First-principles data

1. Al4Ga2PNAs4 (C222): DFT-PBE volume 20.3 Å³ per atom
2. InGa2As3 (Cm): PET-MAD-S 1.6 (machine-learned potential) energy relative to the Pm order with 50% unlike pairs 6.460 meV/atom
3. Sc4AlBN6 (#156): DFT-PBEsol energy of formation -1.32 eV per atom
4. PbZn5Se3Te3 (P3m1): HSEsol (remark: doubtful: the gap is so narrow that the bands may be crossed or inverted) calculated band gap 0.13 eV
5. InGa3O6 (#8), under 9 GPa pressure: PET-OMAD-S (machine-learned potential) volume 10.4 Å³ per atom
6. PbGe2Si3N8 (Pm): DFT-PBEsol mean distance from the Pb site to its 4 nearest neighbours 2.100 Å
7. Ga5InN6 (#156), -1% biaxial strain parallel to (0001): DFT (r2SCAN) lattice constant a 3.205 Å, lattice constant c 15.99 Å, density 6.389 g/cm³, mean distance to the nearest neighbour 1.953 Å, shortest distance from N to its first shell of neighbours 1.919 Å, longest distance from N to its first shell of neighbours 2.173 Å
8. antiperovskite Ca3PbO: DFT-PBEsol density 5.152 g/cm³, mean distance to the nearest neighbour 2.600 Å, lattice constant a 4.801 Å, mean distance from the Ca site to its 2 nearest neighbours 2.401 Å [observed: a = 4.85 Å (single crystal, 295 K, single-crystal X-ray diffraction)]
9. HfFeSn (#62): DFT-PBE largest spin moment on one atom 0.000 μB
10. MgLu4Pd2Zn (#166), -1.2% biaxial strain parallel to (0001): DFT-PBE density of states within about 0.2 eV of the Fermi level 0.523 states/eV per atom, energy relative to the unstrained cell 2.461 meV/atom, mean in-plane stress, positive in tension -1.580 GPa
11. CSi2 (#74): DFT-PBEsol bulk modulus 155 GPa
12. LaTaO4 (#13), -1% [001] uniaxial strain: WC volume 13.6 Å³ per atom [observed: unstrained LaTaO4 (Cmc21): volume = 13.63 Å³/atom (diffraction)]
13. PbCdSeTe (#160): DFT (LDA) elastic constant C44 30.41 GPa
14. Ge2STe (P4/mmm): DFT-PBE calculated band gap 0.00 eV
15. CaCN2 (#166): DFT (r2SCAN) volume 14.5 Å³ per atom [observed: volume = 14.54 Å³/atom (diffraction)]
16. WMo7N8 (#187), -3% strain along [1-100], no Poisson relaxation: DFT-PBEsol (remark: doubtful: the average over energy may be far from the value at the Fermi level itself, and can even change the other way) density of states within about 0.4 eV of the Fermi level 0.378 states/eV per atom